r²SCAN-L run on intermetallic Au2In (space group Cmc21) finished: DOS near E_F (about ±0.2 eV) = 0.294 states/eV per atom
r2SCAN run on HgZn5S6 (mercury zinc sulfide) (space group P3m1) finished: a-axis lattice constant = 3.856 Å, unit-cell edge length c = 19.14 Å
PBEsol run on Co2Pd2Ni (space group R3m), (11-20) surface, 6.5 Å film finished: surface formation energy = 2.13 J/m²
SOGGA run on YZrP2 (yttrium zirconium phosphide) (space group R-3m), (11-20)-oriented surface, film thickness 13.3 Å finished: DOS near E_F (about ±0.2 eV) = 0.454 states/eV per atom
r²SCAN+D3(BJ)-ATM run on Ga4NAs2Sb (space group I-42m), C_N, 1-in-4 replacement finished: ΔE_sub = 2.00 eV
evGW@r²SCAN run on hexagonal lanthanum bromide (space group P63/m) finished: calculated max. energy gap near E_F = 6.761 eV, calculated energy of the lowest unoccupied state relative to the highest occupied state = 6.761 eV; vs measured: optical gap = 5.4 eV (10 K, synchrotron luminescence excitation spectra)
PBEsol run on BaPt4Si4 (barium platinum silicide) (space group I4/m), (001)-oriented surface, film thickness 4.6 Å finished: workfunction = 4.83 eV
OFR2 run on HfWSi2C4 (space group Cm) finished: DOS near E_F (about ±0.4 eV) = 0.350 states/eV per atom
v2-sregTM run on Co2ZnGe (cobalt zinc germanide) (space group P4/mmm), (110)-oriented surface, film thickness 4.0 Å finished: DOS near E_F (about ±0.2 eV) = 0.777 states/eV per atom, spin polarisation near the Fermi level = -27.30 %, highest spin magnetic moment among all atomic sites = 1.331 Bohr magnetons
HISS run on Mg5TiIr6 (space group Immm), (001) surface, 19.5 Å film (remark: doubtful: it includes the strain energy of another functional's geometry) finished: surface formation energy = 1.93 J/m²
vdW-DF2 run on Pt2PdB (platinum palladium boride) (space group Cmcm), (110)-oriented surface, film thickness 9.7 Å finished: calculated energy band gap = 0.00 eV
r2SCAN run on SrPt2B (space group P3212), Cl substituting for B, 1 in 9 (remark: doubtful: the result may have an error that comes from the set-up or the analysis) finished: average distance from the impurity site to the 4 nearest atoms = 2.624 Å
r²SCAN0 run on K2Mo2O7 (potassium dimolybdate) (space group P-1) finished: calculated max. energy gap near E_F = 6.093 eV, calculated energy of the lowest unoccupied state relative to the highest occupied state = 6.093 eV
PBEsol run on Fe3Co4Pt (space group I4/mmm) finished: a-axis lattice constant = 3.902 Å, unit-cell edge length c = 12.10 Å
PET-OMAD-S (machine-learned potential) run on intermetallic Ag3CuAl2 (space group P4mm) finished: mean atomic volume = 15.2 Å³ per atom
r²SCAN+SOC run on MgCdSSe (space group Pm) (remark: doubtful: it includes the strain energy of another functional's geometry) finished: formation enthalpy = -1.17 eV/atom
SevenNet-l3i5 (machine-learned potential) run on intermetallic Nb2WCu2Al4 (space group Cm) (remark: doubtful: the cell and its end members may not have kept one structure) finished: E_mix (ref. W3Cu2Al4 and Nb3Cu2Al4, both C2/m) = 11.45 meV per atom
HSE06 run on LuAG (LuAG) finished: a-axis lattice constant = 11.91 Å; vs measured: a = 11.906 Å (garnet)
PBEsol run on CsClF2 (space group C2/m) finished: wavenumber of the lowest-lying optical phonon at the Brillouin zone centre (negative if imaginary) = 62.93 cm-1
r²SCAN-L run on Y4CS3 (space group I4/mmm), I substituting for S (site 1 of 2), 1 in 12 finished: DOS near E_F (about ±0.4 eV) = 0.332 states/eV per atom
rMS-RPBEl run on Sr2NiCuP2 (strontium nickel copper phosphide) (space group P-6m2), (11-20)-oriented surface, film thickness 9.9 Å finished: DOS near E_F (about ±0.2 eV) = 0.462 states/eV per atom
PBEsol run on Cs2GeBr6 (space group Fm-3m), (110)-oriented surface, film thickness 11.3 Å finished: ionization potential (IP) = 6.31 eV
LDA run on MnAu5Zn2 (space group Pbam), neutral Mn-on-Zn antisite, 32-atom cell, from the pure elements (remark: doubtful: it includes the strain energy of another functional's geometry) finished: formation enthalpy = 0.86 eV
GFN1-xTB (tight binding) run on NaSi6 (sodium silicide) (space group Cmcm) finished: mean atomic volume = 20.3 Å³ per atom
mBEEF run on Zr6GaAl (space group P-6m2), neutral Zr vacancy (site 2 of 2), 24-atom cell finished: DOS near E_F (about ±0.4 eV) = 0.922 states/eV per atom
HSE06 run on intermetallic MnCuIn2 (space group P4/mmm) (remark: doubtful: it relaxed to a cell whose proportions differ from the given one's by over 8%) finished: polycrystalline longitudinal elastic wave velocity v_l = 3.179 km/s, transverse wave speed c_T in a polycrystalline solid = 1.292 km/s, elastic-constant Debye temperature T_D = 163.9 K
MS0 run on Cs3TaS2Se2 (space group Fmm2) finished: mean atomic volume = 40.2 Å³ per atom
r²SCAN+rVV10 run on Fe4Rh5Cu (space group P4/mmm) finished: magnetic moment per atom = 1.84 μB per atom
rVV10 run on CuH6N2Br (space group C2/c) finished: calculated max. energy gap near E_F = 1.957 eV, calculated energy of the lowest unoccupied state relative to the highest occupied state = 1.957 eV
r²SCAN+SOC run on intermetallic Sr2Cu (space group I4/mcm), (101)-oriented surface, film thickness 10.3 Å finished: workfunction = 2.53 eV
MS-PBEl run on Pt4SSe5Te2 (space group P1), neutral Se_i, 24-atom cell, μ_i = μ_i(pure element) (remark: doubtful: it includes the strain energy of another functional's geometry) finished: formation enthalpy = 1.92 eV
r2SCAN run on ThSnI6 (thorium tin iodide) (space group P-31c), Sc_Th, 1-in-4 replacement finished: ΔE_sub = 1.87 eV